First-principles data

crystal & space group & system & experiment & functional & remark & result \\
\hline
CsCrSO6 & P312 & 120° spin spiral & - & HSE06 & - & maximum spin magnetic moment on a single atom 1.226 μ_B; magnetic energy difference ΔE vs. the FM-start calculation -3.997 meV per Cr atom \\
L12 TiPt3 & Pm-3m & -1% uniaxial strain along [001] & - & r2SCAN & - & theoretical band-gap energy 0.0 eV \\
Cd7S5SeTe & R3m & - & - & OFR2 & doubtful: it includes the strain energy of another functional's geometry & E_form -0.6 eV per atom \\
K3AlF6 & R-3 & - & - & PBEsol & doubtful & hole eff. mass (directional harmonic avg.) 7.239 m_e \\
La3FeAl2O9 & Cmmm & ε_[010] = -1.6%, uniaxial & - & r2SCAN & - & longest center-to-vertex distance in the La coordination polyhedron 2.715 Å; mean lateral strain ε_lat 0.390 % \\
Au2InBS4 & I-4 & - & - & PET-OMAD-S (machine-learned potential) & - & wavenumber of the lowest-lying optical phonon at the Brillouin zone centre (negative if imaginary) -43.04 1/cm \\
C16H6S6 & C2/c & at 1.5 GPa & C16H6S6 (C2/c) at ambient pressure: volume 12.73 Å³/atom (160 K, diffraction) & rVV10 & - & mean atomic volume 12 Å3/atom \\
PdCu15 & P-6m2 & - & - & EAM (force field) & - & mean atomic volume 12 Å3/atom \\
CClF3 & Cmc21 & at p = 2 GPa & - & HSE06+D3 & - & a-axis length 6.812 Å; unit-cell parameter b 9.216 Å; c-axis lattice parameter 4.522 Å; theoretical density 2.444 g/cm³; ⟨dNN⟩ 1.411 Å; min. F–1NN distance 1.332 Å \\
C8H32N4O16P4 & I-4 & at p = 1 GPa & - & r2SCAN & doubtful & hole eff. mass (directional harmonic avg.) 8.204 m_e \\
C10H6O6 & C2/c & at 4.5 GPa & C10H6O6 (C2/c) at ambient pressure: volume 10.47 Å³/atom (296 K, diffraction) & PET-OMAD-S+D3(BJ) (machine-learned potential) & - & mean atomic volume 8 Å3/atom \\
Mn3NbZn8 & P3m1 & at p = 10 GPa & - & vdW-DF2 & - & mean density of states in a window of roughly ±0.4 eV centred on EF 0.624 states/eV per atom; spin polarization near the Fermi level -30.15 % \\
NiGaSi2O6 & R3 & 50% unlike-species pairs, R3 ordering & - & MACE-MPA-0 (machine-learned potential) & - & mean atomic volume 11 Å3/atom \\
Ba2ULi2S5 & C2/m & - & - & PBEsol & - & theoretical density 4.876 g/cm³; ⟨dNN⟩ 2.561 Å; a-axis length 13.56 Å; unit-cell parameter b 4.092 Å; c-axis lattice parameter 9.618 Å; β (conventional cell) 118.8 ° \\
ordered ScAuTe1.75Se0.25 & R3m & - & - & LDA & doubtful: it includes the strain energy of another functional's geometry & E_form -0.5 eV per atom \\
Ni2Pd8Ga & C2/m & spin polarisation off & - & LDA & doubtful: it includes the strain energy of another functional's geometry & energy with respect to the ferromagnetically initialized state 22.05 meV per Ni atom \\